Simulation summary

Zr3STe5 (#156) was studied in r2SCAN+rVV10, where its volume equals 29.6 Å³ per atom.

Within PBEsol, Pd2Ni3Sn2 (#166) is found to have a volume of 14.4 Å³ per atom.

BeCu2GeS4 (#121) was studied in PET-OMAD-S (machine-learned potential), where its volume equals 16.8 Å³ per atom.

Within r2SCAN, Mg3Nb2O8 (#12) (-3% uniaxial strain parallel to [001]) is found to have a volume of 11.6 Å³ per atom.

Within AM05, ordered NaBr0.5Cl0.5 (#123) ((1,1) superlattice) is found to have a volume of 25.3 Å³ per atom.

Within rev-vdW-DF2, Sc6Al2O (#225) is found to have a volume of 18.9 Å³ per atom.

MgHfN2 (#122) was studied in MACE-MPA-0+D3(BJ) (machine-learned potential), where its volume equals 13.8 Å³ per atom.

BaSrAl4O8 (#162) was studied in PBEsol, where its volume equals 13.5 Å³ per atom.

SrAu2AgAl2 (P-3m1) was studied in OFR2, where its volume equals 20.7 Å³ per atom.

Hf2WPt (Fm-3m) was studied in PBEsol, where its volume equals 17.5 Å³ per atom.

Within r2SCAN+SOC, K4Na3LiS2Se2 (#42) is found to have a volume of 26.3 Å³ per atom.

Within GFN1-xTB (tight binding), Al4P2AsSb (#82) is found to have a volume of 22.1 Å³ per atom.

Within r2SCAN, NiFe5 (#10) is found to have a volume of 11.8 Å³ per atom.

Within PET-OMat-S (machine-learned potential), MgScCu2 (#123) is found to have a volume of 16.6 Å³ per atom.

Within r2SCAN+D3(BJ), Hg2Te2Se3S (#8) (biaxial ε∥ = -1.5%, (001) plane) is found to have a volume of 26.3 Å³ per atom.

TaSi2 (#70) was studied in optPBE-vdW, where its volume equals 15.1 Å³ per atom. In the lab, TaSi2 (P6422) shows a volume of 14.47 Å³/atom (diffraction).